First-principles data

DFT (PBE) predicts that cubic perovskite yttrium monoaluminate has a volume of 10 Å³/atom. In the lab, YAlO3 (P63/mmc) shows a volume of 12.34 Å³/atom (diffraction).

GFN1-xTB (tight binding) gives wurtzite carborundum (uniaxially strained by +0.5% along [0001]) an energy relative to the unstrained cell of 0.385 meV/atom and a uniaxial stress, positive in tension of 2.185 GPa.

PBE+D3(BJ) predicts that Sn2NbSe3Te3 [P3m1] has a volume of 26 Å³/atom.

revTPSS predicts that orthorhombic CdVO₃ [Cmmm] (remark: doubtful: it includes the strain energy of another functional's geometry) has an energy relative to the Cmcm structure of 307.3 meV/atom.

DFT (PBEsol) gives hcp Li [P63/mmc] (+1.2% biaxial strain in the (11-20) plane) a lowest optical phonon at the zone centre (negative if imaginary) of 114.4 cm⁻¹.

DFT (PBEsol) predicts that orthorhombic TiTaW₆ [Pmmm] (+1.6% (001) biaxial strain) has a volume of 16 Å³/atom.

DFT (r2SCAN) predicts that orthorhombic K₂TaNbO₆ [Amm2] has an energy of formation of -2.9 eV/atom.

DFT (PBEsol) predicts that tetragonal InBa₂NbO₆ [P4/mmm] (under 1.5 GPa pressure) (remark: doubtful: the gap is so narrow that the bands may be crossed or inverted) has a calculated smallest direct gap of 1.435 eV.

DFT (PBEsol) gives cubic LuS (lutetium monosulfide) [F4̄3m] an energy of formation of -1.5 eV/atom. Experiment gives LuS (Fm-3m) a formation enthalpy of -416.6 kJ/mol, or -2.159 eV/atom (powder, 298 K, Knudsen effusion mass spectrometry with Gibbs-Duhem integration).

MACE-MPA-0 (machine-learned potential) predicts that orthorhombic Sr₂Zn₃O₅ [Immm] (under 4 GPa pressure) has a volume of 13 Å³/atom.

PET-OMat-S (machine-learned potential) gives CoPd3Ni2 [Amm2] a volume of 13 Å³/atom.

PBE+U predicts that triclinic Sc₃Mn₂FeO₉ [P1̄] has an energy of formation of -2.9 eV/atom.